## Mg8SeTe7 (space group #160)
r²SCAN results
calculated band gap: 2.7 eV

## MoVTe4 (space group #164), (0001)-plane biaxial strain: -2%
rev-vdW-DF2 results
magnetic moment: 0.1 μB per atom

## La2Co4GeSb3 (space group #115)
GGA-PBEsol results
transverse speed of sound in a polycrystal: 2.438 km/s
elastic Debye temperature: 307.0 K

## Au2CoSn (space group #225)
optB88-vdW results
remark: not the ground state
calculated band gap: 0.0 eV

## Mn3Sn (space group P63/mmc)
GGA-PBEsol results
magnetic moment: 1.2 μB per atom

## Ti7W5 (space group #65), (001)-plane biaxial strain: +3%
EAM (force field) results
energy relative to the unstrained cell: 21.26 meV/atom
mean in-plane stress, positive in tension: 6.545 GPa

## Mn3FeCo2Ni6 (space group #25)
MACE-MPA-0 (machine-learned potential) results
lowest optical phonon at the zone centre (negative if imaginary): 107.8 cm⁻¹

## BaTaO3 (space group #221)
GGA-PBEsol results
bulk modulus: 196 GPa

## SiBr4 (space group #15)
r²SCAN+D3(BJ) results
electron effective mass: 0.73 electron masses

## CH3Cl (space group Cmc21)
rVV10 results
calculated band gap: 5.3 eV

## MnCoPd2Ni8 (space group #107)
GGA-PBEsol results
magnetic moment: 0.9 μB per atom

## CoW (space group #221)
SevenNet-l3i5 (machine-learned potential) results
remark: not the ground state
volume: 14 Å³ per atom

## BaNiGe3 (space group #107), cell parameters taken from BaPtGe3
GGA-PBEsol results
calculated band gap: 0.0 eV

## Zr3SSe3Te2 (space group #156), (0001)-plane biaxial strain: -1.2%
SCAN results
density of states within about 0.2 eV of the Fermi level: 0.222 states/eV per atom

## Ru3Ga (space group Pm-3m)
HSE results
calculated band gap: 0.0 eV

## HfTa2Ge2 (space group #127), under uniaxial strain of +1% in the [110] direction
GGA-PBEsol results
volume: 17 Å³ per atom

## Zr4PbSiN2 (space group #10), cell parameters taken from Ti4PbSiN2
HSE results
density of states within about 0.2 eV of the Fermi level: 0.321 states/eV per atom

## Y4InGaN2 (space group #187)
r²SCAN+SOC results
formation energy: -1.2 eV per atom

## Ti2CrIr2NiGa2 (space group #115)
PET-OMat-S (machine-learned potential) results
formation energy: -0.6 eV per atom

## CuAgSc2S3Te (space group Cm), on the lattice of CuAgAl2S3Te
vdW-DF results
electron effective mass: 0.69 electron masses

## FeNi8Ag2 (space group #12)
MACE-MPA-0 (machine-learned potential) results
shear modulus (Hill average): 64.04 GPa
Young's modulus (Hill average): 170.0 GPa
Poisson's ratio (Hill average): 0.327
longitudinal speed of sound in a polycrystal: 5.230 km/s
transverse speed of sound in a polycrystal: 2.652 km/s
elastic Debye temperature: 383.5 K

## NiMoO4 (space group #63), 90° spin spiral
HSE results
largest spin moment on one atom: 1.709 μB
energy relative to the parallel start: -4.168 meV per Ni atom
lab value: NiMoO4 (C2/m): ordered moment = 1.45 μB (for Ni, 1.5 K, neutron powder diffraction)

## Cd4OS3 (space group #31), under uniaxial strain of +3% in the [100] direction
HSE results
calculated band gap: 1.8 eV

## Ir4MgZnHf2 (space group #139)
r²SCAN results
density of states within about 0.2 eV of the Fermi level: 0.149 states/eV per atom

## GeSi7 (space group #166), (0001)-plane biaxial strain: +1.6%
GFN1-xTB (tight binding) results
volume: 24 Å³ per atom

## V2FeIr3 (space group #65)
PET-OMat-S (machine-learned potential) results
lowest optical phonon at the zone centre (negative if imaginary): 69.36 cm⁻¹

## chalcopyrite AgAlS2, (100)-plane biaxial strain: -2%
HSE results
calculated band gap: 3.2 eV
lab value: unstrained AgAlS2 (chalcopyrite, I-42d): band gap = 3.13 eV

## PbAg2C2O6 (space group #147)
r²SCAN+rVV10 results
density: 5.835 g/cm³
mean distance to the nearest neighbour: 1.583 Å
lattice constant a: 5.473 Å
lattice constant c: 5.956 Å
mean distance from the Pb site to its 6 nearest neighbours: 2.521 Å

## PuRu (space group #221), under uniaxial strain of +1.6% in the [110] direction
GGA-PBEsol results
remark: doubtful
density of states within about 0.2 eV of the Fermi level: 2.452 states/eV per atom
mean Fermi velocity: 1.689 10⁵ m/s
spin polarisation near the Fermi level: 79.57 %
largest spin moment on one atom: 4.427 μB
energy relative to the unstrained cell: -0.018 meV/atom
uniaxial stress, positive in tension: 0.247 GPa

## CuAlSSe (space group #5)
M05 results
calculated band gap: 3.8 eV

## CaMgAl4 (space group #216)
r²SCAN results
Poisson's ratio (Hill average): 0.304
longitudinal speed of sound in a polycrystal: 6.524 km/s
transverse speed of sound in a polycrystal: 3.460 km/s
elastic Debye temperature: 424.9 K

## Al5PSb4 (space group R3m), +0.5% biaxial strain in the (0001) plane
PET-MAD-S 1.6+D3(BJ) (machine-learned potential) results
volume: 27 Å³ per atom